{"formula": "HfTi2N3", "sg": "P4/nmm", "case": "O substituting for N (next to 6 Ti), 1 in 24", "xc": "PBEsol", "substitution energy [eV]": -1.63}
{"formula": "Cl6Cs2MnTl", "sg": "Fm-3m, no. 225", "case": "(110) surface, 7.5 Å thick", "xc": "HSE06", "VBM depth below vacuum [eV]": 6.89}
{"formula": "La7Mg", "sg": "Fm-3m, no. 225", "case": "La_Mg[0] defect, 32-atom supercell, Mg-rich conditions", "xc": "r2SCAN", "defect formation enthalpy ΔH_f [eV]": 0.33}
{"formula": "Y2RhSn", "sg": "P21/m", "case": "(100) surface, 17.4 Å film", "xc": "r2SCAN", "surface energy γ [J/m2]": 1.09}
{"formula": "Fe2O7P2", "case": "(010) slab, thickness ≈ 12 Å, Co substituted for the outermost Fe", "xc": "HISS", "remark": "doubtful: this k-mesh is coarse for a metal", "conduction band minimum below the vacuum level [eV]": 2.66}
{"formula": "Cu6MnSe8W", "sg": "P-4m2, no. 115", "case": "Se_i[0] defect, simulation box of 32 atoms", "xc": "PBEsol+DMFT", "largest paramagnetic-state d-shell local moment at long times [μ_B]": 4.242, "largest unscreened (instantaneous) d-shell local moment [μ_B]": 4.343}
{"formula": "NbVO5", "sg": "Pnma", "case": "Zr substituting for Nb, 1 in 4", "xc": "HSE06", "calculated largest eigenvalue gap in the neighborhood of the Fermi level [eV]": 1.746, "calculated occupied-unoccupied gap [eV]": 0.000, "maximum site-projected spin moment [μ_B]": 0.250}
{"formula": "InNp2Pd2", "sg": "P4/mbm, no. 127", "case": "Ga_In defect, on 1 of 6 sublattice sites", "xc": "BEEF-vdW", "remark": "not the ground state", "maximum site-projected spin moment [μ_B]": 3.847}
{"formula": "KRhTe2", "sg": "R3m", "xc": "PBEsol", "remark": "without LO-TO splitting", "highest phonon wavenumber at q = 0 (without LO–TO splitting) [cm⁻¹]": 203}
{"formula": "MgB4", "sg": "Pnma", "case": "F substituting for B (4-fold site), 1 in 32", "xc": "HSE06", "calculated largest eigenvalue gap in the neighborhood of the Fermi level [eV]": 0.710, "calculated occupied-unoccupied gap [eV]": 0.710}
{"formula": "PtS7SnTeV2", "sg": "Cm, no. 8", "xc": "SevenNet-0 (machine-learned potential)", "enthalpy of formation [eV/atom]": -0.58}
{"formula": "S6TiZr2", "case": "V_Zr[0] defect in a sheet, simulation box of 27 atoms", "xc": "LDA", "remark": "doubtful", "VBM depth below vacuum [eV]": 6.60}
{"formula": "CuRh4Zr5", "sg": "P4/mmm, no. 123", "xc": "r²SCAN+SOC", "remark": "doubtful: it includes the strain energy of another functional's geometry", "enthalpy of formation [eV/atom]": -0.67}
{"formula": "Gd3O6Y", "sg": "R-3, no. 148", "case": "Lu_Y defect (site 2 of 2), on 1 of 4 sublattice sites", "xc": "PBEsol", "lattice parameter a [Å]": 9.633, "c [Å]": 11.34, "mean dopant-site bond length (CN = 6) [Å]": 2.226, "relative change in volume per atom [%]": -0.389}
{"formula": "B2 VRu", "sg": "Pm-3m", "case": "Fe substituting for V, 1 in 16", "xc": "r²SCAN+rVV10", "remark": "doubtful: the cells may be in different spin or electronic states, so their differences needn't come from the stated change", "substitution energy [eV]": -0.56}
{"formula": "CaCrO3", "sg": "Pnma, no. 62", "lab value": "ordered moment 1.38 μB (orthorhombic GdFeO3-type perovskite, powder, for Cr, 1.8 K, zero-field muon spin rotation)", "xc": "PBEsol", "remark": "not the ground state", "N(E) within ~0.4 eV of E_F [states/eV per atom]": 0.526, "spin polarization P close to the Fermi level [%]": 92.37, "maximum site-projected spin moment [μ_B]": 1.678}
{"formula": "CuPdSn2", "sg": "P-3m1, no. 164", "case": "(11-20) surface, 4.1 Å thick", "xc": "r²SCAN+SOC", "calculated energy band gap [eV]": 0.00}
{"formula": "N2WZn", "sg": "P63/mmc, no. 194", "case": "(11-20) surface, 7.2 Å thick", "xc": "PBEsol", "E_vac − E_F [eV]": 3.96}
{"formula": "La6N2Sn3", "sg": "I4/mmm, no. 139", "xc": "r2SCAN", "enthalpy of formation [eV/atom]": -1.19}
{"formula": "Fe2MnNi3", "sg": "P4/nmm, no. 129", "case": "(100) surface, 3.5 Å thick", "xc": "r2SCAN", "net magnetic moment μ [μB per atom]": 2.14}
{"formula": "BiNa3Sb2Sr3", "case": "(10-10) slab, ≈14-Å-thick layer with the outermost Sr substituted by Eu, indices in the ordered crystal's lattice basis", "xc": "PBEsol", "conduction band minimum below the vacuum level [eV]": 2.53}
{"formula": "CuGaOS", "sg": "P21/c", "case": "(110) surface, 8.9 Å film", "xc": "r²SCAN+rVV10", "conduction band minimum below the vacuum level [eV]": 3.96}
{"formula": "LiO2RbZn", "sg": "C2/m, no. 12", "case": "Mg_Zn defect, on 1 of 6 sublattice sites", "xc": "r2SCAN", "calculated largest eigenvalue gap in the neighborhood of the Fermi level [eV]": 3.007, "calculated occupied-unoccupied gap [eV]": 3.007}
{"formula": "AlGa3Sb4", "sg": "P-4m2, no. 115", "case": "V_Sb[0] defect (next to 2 Al and 2 Ga), simulation box of 32 atoms", "xc": "r2SCAN", "average displacement of first-nearest-neighbor atoms away from the defect site [Å]": -0.266, "largest displacement of a host atom [Å]": 0.433}